zircon-type LuPO4 by r2SCAN0 → isotropic shear modulus 78.1 GPa, isotropic Young's modulus 203 GPa, isotropic Poisson's ratio 0.299, elastic constant C11 316 GPa, elastic constant C12 33.6 GPa, elastic constant C13 110 GPa; vs lab value: shear modulus = 73.3 GPa (Hill average of elastic constants measured by Brillouin scattering), Young's modulus = 192.1 GPa (Hill average of elastic constants measured by Brillouin scattering), Poisson's ratio = 0.31 (Hill average of elastic constants measured by Brillouin scattering), C11 = 320 GPa (Brillouin scattering), C12 = 36 GPa (Brillouin scattering), C13 = 115 GPa (Brillouin scattering)
FeAl intermetallic [Pm-3m, cubic] by vdW-DF3-opt2 → isotropic shear modulus 104 GPa, isotropic Young's modulus 263 GPa, isotropic Poisson's ratio 0.263, elastic constant C11 270 GPa, elastic constant C12 142 GPa, elastic constant C13 142 GPa; vs lab value: Young's modulus = 261 GPa (B2)
kieserite-type FeSO4·H2O by r2SCAN0 → isotropic shear modulus 25.8 GPa, isotropic Young's modulus 66.6 GPa, isotropic Poisson's ratio 0.288, elastic constant C11 131 GPa, elastic constant C12 61.1 GPa, elastic constant C13 35.4 GPa
α-MoSi2 by revPBE+D3 → isotropic shear modulus 208 GPa, isotropic Young's modulus 482 GPa, isotropic Poisson's ratio 0.158, elastic constant C11 439 GPa, elastic constant C12 133 GPa, elastic constant C13 101 GPa; vs lab value: shear modulus = 162.9 GPa (tetragonal, 298 K, sample density 5.966 g/cm3, about 95% dense), Young's modulus = 407 GPa, Poisson's ratio = 0.17 (298 K, approximate value), C11 = 417 GPa, C12 = 104.2 GPa, C13 = 83.8 GPa
CeB6 (cerium boride) [Pm-3m, cubic] by revPBE → isotropic shear modulus 115 GPa, isotropic Young's modulus 280 GPa, isotropic Poisson's ratio 0.214, elastic constant C11 466 GPa, elastic constant C12 11.8 GPa, elastic constant C13 11.8 GPa; vs lab value: C11 = 473 GPa (experiment of Lüthi et al. 1984), C12 = 16 GPa (single crystal, 200 K, ultrasonic)
NbFeSb [F-43m] by DFT-PBE → isotropic shear modulus 80.5 GPa, isotropic Young's modulus 208 GPa, isotropic Poisson's ratio 0.292, elastic constant C11 312 GPa, elastic constant C12 94.2 GPa, elastic constant C13 94.2 GPa
marcasite-type FeSe2 by vdW-DF2 → isotropic shear modulus 68.6 GPa, isotropic Young's modulus 163 GPa, isotropic Poisson's ratio 0.187, elastic constant C11 168 GPa, elastic constant C12 30.0 GPa, elastic constant C13 56.0 GPa
YB6 (yttrium boride) [Pm-3m, cubic] by DFT-PBEsol → isotropic shear modulus 78.0 GPa, isotropic Young's modulus 204 GPa, isotropic Poisson's ratio 0.309, elastic constant C11 473 GPa, elastic constant C12 30.7 GPa, elastic constant C13 30.7 GPa; vs lab value: Young's modulus = 383 GPa